{"compound": "Ga5N3P2", "space_group": "R-3m", "method": "DFT-HSE06", "electronic DOS in a window of about ±0.2 eV centered on the Fermi energy [states/eV per atom]": 0.198}
{"compound": "NiAs-type SnCu", "system": "+2.4% biaxial strain in the (10-10) plane", "method": "DFT (LDA)", "electronic DOS in a window of about ±0.2 eV centered on the Fermi energy [states/eV per atom]": 0.340, "average electron speed at the Fermi level [10⁵ m/s]": 11.39}
{"compound": "rhombohedral molybdenum diboride", "method": "DFT-r2SCAN", "electronic DOS in a window of about ±0.2 eV centered on the Fermi energy [states/eV per atom]": 0.299}
{"compound": "Ni2Co3Pd", "space_group": "P-6m2", "method": "HISS", "remark": "doubtful: the run may have ended in a false, metastable or unconverged electronic or spin state", "electronic DOS in a window of about ±0.2 eV centered on the Fermi energy [states/eV per atom]": 0.325, "near-EF spin polarization [%]": -24.89, "highest spin magnetic moment among all atomic sites [μB]": 2.147}
{"compound": "copper", "space_group": "Fm-3m", "method": "r²SCAN+rVV10", "electronic DOS in a window of about ±0.2 eV centered on the Fermi energy [states/eV per atom]": 0.284, "average electron speed at the Fermi level [10⁵ m/s]": 11.41, "Drude ħω_p (rms average over x, y and z) [eV]": 9.300, "mean ρ0 × λ over crystal directions [10⁻¹⁶ Ω m²]": 6.524, "experiment": "plasma energy = 9.3 eV (optical constants)"}
{"compound": "TaSb4", "space_group": "C2/c", "system": "on the lattice of VSb4", "method": "DFT (LDA)", "electronic DOS in a window of about ±0.2 eV centered on the Fermi energy [states/eV per atom]": 0.451}
{"compound": "Pd5InSb", "space_group": "P4/mmm", "method": "WC", "electronic DOS in a window of about ±0.2 eV centered on the Fermi energy [states/eV per atom]": 0.198}
{"compound": "Ti2S2SeTe", "space_group": "P3m1", "method": "optB88-vdW", "electronic DOS in a window of about ±0.2 eV centered on the Fermi energy [states/eV per atom]": 0.332}
{"compound": "NiPt", "space_group": "R-3m", "system": "+2.25% biaxial strain in the (10-10) plane", "method": "DFT (LDA)", "electronic DOS in a window of about ±0.2 eV centered on the Fermi energy [states/eV per atom]": 1.663, "average electron speed at the Fermi level [10⁵ m/s]": 3.065, "near-EF spin polarization [%]": -68.30, "highest spin magnetic moment among all atomic sites [μB]": 0.767, "experiment": "unstrained Ni0.5Pt0.5 (alloy, Fm-3m): ordered moment = 0.28 μB (for Ni, magnetic diffuse neutron scattering)"}
{"compound": "InAu2Sb", "space_group": "Pm", "system": "+1.5% uniaxial strain along [010]", "method": "DFT-r2SCAN", "electronic DOS in a window of about ±0.2 eV centered on the Fermi energy [states/eV per atom]": 0.384, "average electron speed at the Fermi level [10⁵ m/s]": 9.461, "E(ε) − E(0) [meV atom⁻¹]": 0.652, "uniaxial stress (+ tensile, − compressive) [GPa]": 0.434}
{"compound": "BaLiCuSi", "space_group": "R3m", "system": "on the lattice of BaPdCuSi", "method": "vdW-DF", "electronic DOS in a window of about ±0.2 eV centered on the Fermi energy [states/eV per atom]": 0.390, "average electron speed at the Fermi level [10⁵ m/s]": 4.733}
{"compound": "ZrVW", "space_group": "P4/nmm", "system": "on the lattice of TiVW", "method": "DFT-r2SCAN", "electronic DOS in a window of about ±0.2 eV centered on the Fermi energy [states/eV per atom]": 1.041, "Drude ħω_p (rms average over x, y and z) [eV]": 5.646, "unscreened plasma energy in the basal plane [eV]": 6.200, "intraband plasma frequency ωp (E ∥ c) [eV]": 4.332, "mean ρ0 × λ over crystal directions [10⁻¹⁶ Ω m²]": 6.819, "product of resistivity and electron mean free path in the ab plane [10⁻¹⁶ Ω m²]": 5.595}
{"compound": "MnNi5", "space_group": "Cmmm", "method": "DFT-PBEsol", "electronic DOS in a window of about ±0.2 eV centered on the Fermi energy [states/eV per atom]": 1.176, "near-EF spin polarization [%]": -18.63, "G_Hill [GPa]": 105.8, "Hill-averaged Young's modulus [GPa]": 271.5, "highest spin magnetic moment among all atomic sites [μB]": 3.037, "Poisson's ratio from the Hill-averaged bulk and shear moduli": 0.284}
{"compound": "WRu2Ni", "space_group": "I4/mmm", "method": "DFT-HSE06", "electronic DOS in a window of about ±0.2 eV centered on the Fermi energy [states/eV per atom]": 0.770, "average electron speed at the Fermi level [10⁵ m/s]": 5.184}
{"compound": "γ′-TiNi3", "method": "BEEF-vdW", "electronic DOS in a window of about ±0.2 eV centered on the Fermi energy [states/eV per atom]": 0.669, "average electron speed at the Fermi level [10⁵ m/s]": 1.613, "G_Hill [GPa]": 91.48, "Hill-averaged Young's modulus [GPa]": 235.2, "C11 [GPa]": 271.9, "C12 [GPa]": 138.3}
{"compound": "Ga2NAs", "space_group": "R3m", "method": "HISS", "electronic DOS in a window of about ±0.2 eV centered on the Fermi energy [states/eV per atom]": 0.074}